{"compound": "Mo6CoAg", "space_group": "Pm-3, No. 200", "system": "-0.8% (001) biaxial strain", "method": "EAM (force field)", "volume [Å³/atom]": 15.8}
{"compound": "CoAlNi", "space_group": "P3m1, No. 156", "method": "vdW-DF-cx", "volume [Å³/atom]": 11.6}
{"compound": "SrPdF4", "space_group": "I4/mcm, No. 140", "method": "revPBE", "volume [Å³/atom]": 16.5}
{"compound": "ordered CoGe0.25Si0.75", "space_group": "R3, No. 146", "method": "GGA-PBEsol", "volume [Å³/atom]": 10.9}
{"compound": "Sc3RuC4", "space_group": "Immm, No. 71", "method": "GGA-PBEsol", "volume [Å³/atom]": 11.2, "measured": "volume = 11.51 Å³/atom (293 K, diffraction)"}
{"compound": "ordered Mg0.2Zn0.8O", "space_group": "Cm, No. 8", "method": "rigid-ion Morse (force field)", "volume [Å³/atom]": 11.7}
{"compound": "Li2GeS3 (lithium metathiogermanate)", "space_group": "Cc, No. 9", "method": "GGA-PBE", "volume [Å³/atom]": 20.8}
{"compound": "Li2Cu2TiS4", "space_group": "I-42m, No. 121", "method": "GGA-PBE", "volume [Å³/atom]": 18.4}
{"compound": "orthorhombic zinc germanium dinitride", "space_group": "Pna2_1, No. 33", "system": "+1.5% (001) biaxial strain", "method": "LDA", "volume [Å³/atom]": 11.4, "measured": "unstrained ZnGeN2 (Pna21): volume = 11.40 Å³/atom (diffraction)"}
{"compound": "ordered Mg0.6Zn0.4S", "space_group": "Immm, No. 71", "method": "GGA-PBEsol", "volume [Å³/atom]": 16.8}
{"compound": "KTlCl2", "space_group": "P-3m1, No. 164", "method": "GGA-PBEsol", "volume [Å³/atom]": 31.2}
{"compound": "BaInAs", "space_group": "I4_1md, No. 109", "method": "GGA-PBEsol", "volume [Å³/atom]": 31.2}
{"compound": "CrO3", "space_group": "Ama2", "system": "+3% uniaxial strain along [100]", "method": "r2SCAN+D3(BJ)", "volume [Å³/atom]": 14.1, "measured": "unstrained CrO3 (Ama2): volume = 14.71 Å³/atom (diffraction)"}
{"compound": "MoVS4", "space_group": "P-6m2, No. 187", "system": "+1% (0001) biaxial strain", "method": "PBE+D3(BJ)", "volume [Å³/atom]": 17.1}
{"compound": "VHfTaSe6", "space_group": "P3m1, No. 156", "method": "PBE+D3(BJ)", "volume [Å³/atom]": 21.4}
{"compound": "Y9Fe10Si10", "space_group": "Immm, No. 71", "method": "GGA-PBE", "volume [Å³/atom]": 16.7}
{"compound": "GeTi3O8", "space_group": "Pmmm", "method": "r²SCAN", "volume [Å³/atom]": 10.2}
{"compound": "AgLaO2", "space_group": "R-3m, No. 166", "method": "PBE+D3", "volume [Å³/atom]": 16.0}
{"compound": "Mg5Au", "space_group": "R32, No. 155", "method": "PET-OMAD-S (machine-learned potential)", "volume [Å³/atom]": 19.7}
{"compound": "Rb4NiBi2", "space_group": "C222_1, No. 20", "method": "GGA-PBE", "volume [Å³/atom]": 44.7}
{"compound": "CuPt-ordered In0.5Ga0.5Sb", "space_group": "R3m, No. 160", "method": "GGA-PBEsol", "volume [Å³/atom]": 32.1}
{"compound": "V2O3F", "space_group": "C2/m, No. 12", "method": "PBE+U", "volume [Å³/atom]": 11.0}
{"compound": "Fe2CoCu", "space_group": "P2/m, No. 10", "system": "+3.6% (001) biaxial strain", "method": "CHGNet 0.3.0 (machine-learned potential)", "volume [Å³/atom]": 12.0}
{"compound": "ZrPtSe4", "space_group": "P2/m, No. 10", "system": "at 8 GPa", "method": "optB88-vdW", "volume [Å³/atom]": 20.9}